Fe1 Ni1 (#12), -1.6% [001] uniaxial strain by PBE => N(E) within ~0.2 eV of E$_F$ 0.862 states/eV per atom, mean Fermi velocity ⟨v$_F$⟩ 3.013 10⁵ m/s, spin polarization near the Fermi level -62.77 %, maximum site-projected spin moment 2.623 μ_B, strain-induced change in total energy 2.275 meV per atom, σ$_{uniaxial}$ (tensile > 0) -3.911 GPa [experiment: unstrained Fe1 Ni1 (alloy, Fm-3m): ordered moment = 2.6 μB (for Fe, neutron diffuse scattering)]
CaB2PtO6 (R-3), +1.5% biaxial strain in the (10-10) plane by SCAN => strain-induced change in total energy 3.227 meV per atom, mean in-plane stress σ$_∥$ (positive = tensile) 3.274 GPa
Ba2 O6 Pb1 Zr1 (#225), under biaxial strain of -1% in the (001) plane by PBEsol (remark: doubtful) => average electron effective mass 0.36 m₀
Al1 Mn6 Si1 (#200), constrained to the Mo$_6$AlSi lattice by LDA => calculated VBM–CBM gap 0.00 eV
Mo1 Se4 W1 (#164), P = 3 GPa by LDA => average electron effective mass 0.49 m₀
Rh1 W1 (#123) by PBE (remark: doubtful) => D$_{calc}$ 15.94 g/cm³
CaZnO2 (P3m1), -3% biaxial strain in the (11-20) plane by LDA => volume 13.7 Å³/atom
C1 Ge1 Si2 (#6), under biaxial strain of -0.75% in the (001) plane by PBEsol => N(E) within ~0.4 eV of E$_F$ 0.136 states/eV per atom, strain-induced change in total energy 1.745 meV per atom, mean in-plane stress σ$_∥$ (positive = tensile) -2.113 GPa
SiO2 (I4/mcm) by RPBE => directionally averaged hole effective mass (harmonic mean) 2.763 m₀
Cs1 Mn1 P1 (#129), FM by MS2 (remark: doubtful: it includes the strain energy of another functional's geometry) => formation energy -0.34 eV/atom
Ag3 Br2 Cl2 Na1 (#166), P = 1 GPa by PBE => volume 23.1 Å³/atom
S3 Se2 Zn5 (#160), (10$\bar{1}$0) in-plane biaxial strain of +3%, no out-of-plane cell relaxation by Stillinger-Weber (force field) => strain-induced change in total energy 19.95 meV per atom, mean in-plane stress σ$_∥$ (positive = tensile) 4.801 GPa
Co4 Mo1 Nb1 (#216), +3% [111] uniaxial strain by PBEsol => N(E) within ~0.2 eV of E$_F$ 1.760 states/eV per atom, strain-induced change in total energy 10.44 meV per atom, σ$_{uniaxial}$ (tensile > 0) 9.749 GPa
Ge2 Mn1 (#140) by CHGNet 0.3.0 (machine-learned potential) => volume 14.5 Å³/atom
Cu1 Ga1 O8 W2 (#3), (001) in-plane biaxial strain of +3%, no out-of-plane cell relaxation by PBEsol (remark: doubtful) => strain-induced change in total energy 19.73 meV per atom
Bi2 S3 Sb2 Te3 (#8), under biaxial strain of +2% in the (010) plane by PBE+D3(BJ) => a-axis length 19.88 angstrom, lattice parameter b 4.091 angstrom, length of lattice vector c 7.285 angstrom, D$_{calc}$ 6.445 g/cm³, mean distance to the closest neighbouring atom 2.821 angstrom, shortest bond length from Sb to its first coordination sphere 2.685 angstrom